DFT results

## CuGaS2 (space group P3m1), (11-20) surface, 3.7 Å film
DFT (LDA) results
IP: 5.8 eV

## Sc2O3 (space group R-3), (11-20) face, film 10.7 angstroms in thickness
DFT (PBEsol) results
IP: 6.5 eV

## MgCdZnTe3 (space group P6_3mc), (10-10) face, film 7.7 angstroms in thickness
DFT (PBEsol) results
IP: 5.4 eV

## WMoSeSTe2, freestanding sheet
DFT (PBEsol) results
remark: doubtful
IP: 5.6 eV

## Ba3CaBi4S8F4, freestanding sheet
HSE06@PBE results
remark: doubtful
IP: 5.3 eV

## BiSbTe3 (space group R3m), sheet, 2 layers
RPBE+D3 results
remark: doubtful
IP: 4.5 eV

## Al4N3F3 (space group C2), (100) face, film 12.3 angstroms in thickness
DFT (PBE) results
IP: 4.7 eV

## Ga2Al3As5 (space group Imm2), (100) face, film 4.1 angstroms in thickness
PBE0@PBE results
IP: 6.3 eV

## WSSe (space group R3m), freestanding sheet, 2-layer slab
WC results
remark: doubtful
IP: 4.5 eV

## BaSrF4 (space group P4/nmm), (100) surface, 6.3 Å film
DFT (r2SCAN) results
IP: 6.5 eV

## InAlPAs (space group R3m), (11-20) face, film 6.2 angstroms in thickness
RPBE+D3 results
IP: 5.2 eV

## GeSi2N4 (space group P2_1/m), (010) face, film 4.4 angstroms in thickness
rev-vdW-DF2 results
IP: 6.1 eV

## chalcopyrite CuGaSe2, (110) face, film 13.8 angstroms in thickness
DFT (PBE) results
IP: 5.0 eV

## ZnSb2O6 (space group P4_2/mnm), (001) face, film 14.0 angstroms in thickness
PBE+D3(BJ) results
IP: 6.9 eV

## ZnWO4 (space group P2/c), (001) surface, 9.9 Å film
HSE06@PBE results
IP: 9.1 eV

## cinnabar CdTe (space group P3121), (10-10) surface, 5.2 Å film
DFT (PBEsol) results
IP: 5.4 eV
measured: CdTe (F-43m): ionisation energy = 5.78 eV

## W2S3Se (space group Cm), freestanding sheet, 3-layer slab
DFT (LDA) results
remark: doubtful
IP: 4.8 eV

## SnOS (space group P213), (001) surface, 11.5 Å film
HSEsol results
IP: 7.0 eV

## SnGeN2 (space group Ima2), (010) surface, 7.8 Å film
PBE0@PBE results
IP: 5.3 eV

## w-BN (space group P6_3mc), (10-10) face, film 6.6 angstroms in thickness
vdW-DF2 results
IP: 6.0 eV

## Li2O (space group Fm-3m), (111) face, film 15.9 angstroms in thickness
PBE+D3(BJ) results
IP: 3.9 eV

## Cd5S4Se (space group Imm2), (100) surface, 4.2 Å film
DFT (r2SCAN) results
IP: 6.1 eV

## Hf2TiSe6 (space group C2/m), freestanding sheet, 2-layer slab
r2SCAN+rVV10 results
IP: 5.7 eV

## zincite (ZnO), (10-10) face, film 5.6 angstroms in thickness
HSE06@PBE results
IP: 7.4 eV
measured: ionisation energy = 7.82 eV ((10-10) face)

## Mg4Se3Te (space group Cm), (010) face, film 10.7 angstroms in thickness
DFT (LDA) results
IP: 6.1 eV

## PbCdSSe (space group R3m), (11-20) surface, 8.3 Å film
r2SCAN+rVV10 results
IP: 5.5 eV

## InGaSeTe (space group P3m1), freestanding sheet, 3-layer slab
hybrid DFT (HSE06) results
remark: doubtful
IP: 5.4 eV

## Cd3SSeTe (space group P3m1), (11-20) face, film 8.7 angstroms in thickness
revPBE results
IP: 5.5 eV

## Al2AsSb (space group R3m), (11-20) face, film 10.6 angstroms in thickness
DFT (PBEsol) results
IP: 4.9 eV

## In2AlSb2As (space group P3m1), (11-20) surface, 8.9 Å film
DFT (PBEsol) results
IP: 4.8 eV

## AgAlS2 (space group P3m1), (11-20) face, film 15.7 angstroms in thickness
HSE06@PBE results
IP: 6.5 eV

## Cs2LiCl3 (space group Cmcm), (110) face, film 12.6 angstroms in thickness
DFT (PBE) results
IP: 5.6 eV